Calculated properties

crystal & symmetry & system & functional & remark & result & experiment \\
\hline
FrYO2 & P63/mmc & - & PBEsol & - & stiffness matrix element C13 34.42 GPa; stiffness matrix element C33 150.9 GPa; stiffness matrix element C44 21.06 GPa; Hill-averaged Poisson ratio 0.291; polycrystalline longitudinal sound velocity 4.319 km s⁻¹; transverse sound velocity v$_{t}$ of the polycrystalline aggregate 2.346 km s⁻¹ & - \\
Pb$_{2}$CaAsBr$_{2}$Cl & P4/mmm & lattice fixed to that of Pb$_{2}$CaSbBr$_{2}$Cl & PET-OMAD-S (machine-learned potential) & without LO-TO splitting & highest optical phonon frequency at Γ 127 cm⁻¹ & - \\
LiSb$_{3}$O$_{4}$Cl$_{2}$ & Amm2 & +3% biaxial (100) strain at constant perpendicular cell length & HSE06 & - & mean nearest-neighbour (NN) spacing 2.319 Å; min. Li–1NN distance 2.077 Å; maximum first-shell Li–neighbour separation r$_{max}$ 2.077 Å & - \\
Si$_{5}$Se$_{7}$ & C2/m & - & HSE06 & doubtful: it relaxed to a cell whose proportions differ from the given one's by over 8% & N(E) within ~0.4 eV of E$_{F}$ 0.137 states/eV per atom & - \\
BiInS3 & Cmc21 & - & LDA & - & minimum optical phonon frequency ω$_{min}$ at the Γ point (imaginary modes negative) 25.23 cm⁻¹ & - \\
zincblende CoN & - & under 9 GPa & AM05 & - & volume per atom 8.9 Å³/atom & - \\
In2Sb & P63/mmc & - & r²SCAN & - & volume per atom 27.2 Å³/atom & - \\
Hf2ZrC & C2/m & - & r²SCAN+SOC & - & volume per atom 18.5 Å³/atom & - \\
CsCaLaBr$_{6}$ & P312 & - & LDA & doubtful: it relaxed to a cell whose proportions differ from the given one's by over 8% & computed band gap 4.42 eV & - \\
Ca$_{2}$ThS$_{4}$ & Cmmm & - & PBEsol & - & minimum optical phonon frequency ω$_{min}$ at the Γ point (imaginary modes negative) 58.74 cm⁻¹; relative permittivity ε$_{r}$ (electronic contribution, averaged over directions) 5.086; long-wavelength index of refraction (isotropic average) 2.255 & - \\
Sc4Ti2MgZnN2 & I4/mmm & - & r²SCAN & - & volume per atom 16.3 Å³/atom & - \\
NaTlSSe & I2$_{1}$2$_{1}$2$_{1}$ & - & LDA & doubtful: it includes the strain energy of another functional's geometry & E$_{f}$ -0.55 eV atom⁻¹ & - \\
ScAg$_{3}$As$_{2}$O$_{8}$ & C2/m & under 6 GPa & r²SCAN & without LO-TO splitting & highest optical phonon frequency at Γ 879 cm⁻¹ & - \\
YbCo2Ge2 & I4/mmm & - & BEEF-vdW & - & N(E) within ~0.4 eV of E$_{F}$ 0.567 states/eV per atom & - \\
CsLiTe & P-6m2 & - & r²SCAN & - & E$_{f}$ -1.22 eV atom⁻¹ & - \\
2H-SiC & P63mc & +2.4% biaxial strain in the (11-20) plane & PBEsol & - & minimum optical phonon frequency ω$_{min}$ at the Γ point (imaginary modes negative) 252.2 cm⁻¹; relative permittivity ε$_{r}$ (electronic contribution, averaged over directions) 7.293; long-wavelength index of refraction (isotropic average) 2.700 & unstrained SiC (2H, P63mc): electronic permittivity = 6.84 (along c), refractive index = 2.6686 (at 500 nm) \\
MgCd$_{5}$S$_{4}$Se$_{2}$ & Cm & - & HSE06 & - & E$_{f}$ -0.90 eV atom⁻¹ & - \\
β-cristobalite SiO$_{2}$ & I-42d & -1% [110] uniaxial strain & r²SCAN+rVV10 & - & volume per atom 14.3 Å³/atom & unstrained SiO2 (P3221): volume = 12.55 Å³/atom (diffraction) \\
BaHfV$_{2}$O$_{8}$ & P-3m1 & +2% (10-10) biaxial strain & BEEF-vdW & - & strain energy E$_{s}$ 3.376 meV atom⁻¹; mean biaxial stress (tension positive) 1.670 GPa & - \\
BaInAs & P3m1 & - & r²SCAN & - & directionally averaged hole effective mass (harmonic mean) 0.330 m₀ & - \\
BaSb$_{2}$Al$_{2}$O$_{7}$ & R32 & +1.2% [11-20] uniaxial strain & r²SCAN & - & length of lattice vector c 23.96 Å; volumetric mass density 4.372 g/cm3; mean nearest-neighbour (NN) spacing 1.872 Å; min. Al–1NN distance 1.715 Å; maximum first-shell Al–neighbour separation r$_{max}$ 1.771 Å; average strain perpendicular to the loading direction -0.367 % & - \\
RbCdBiI$_{6}$ & P312 & under 1.5 GPa & PBEsol & - & relative permittivity ε$_{r}$ (electronic contribution, averaged over directions) 5.099; long-wavelength index of refraction (isotropic average) 2.258; birefringence (n$_{e}$ − n$_{o}$) -0.168 & - \\
Sc$_{4}$AgAl$_{3}$ & Pmmm & - & LDA & - & computed band gap 0.00 eV & - \\
ZrCl$_{4}$ & I-42m & - & rVV10 & - & minimum optical phonon frequency ω$_{min}$ at the Γ point (imaginary modes negative) 68.98 cm⁻¹ & - \\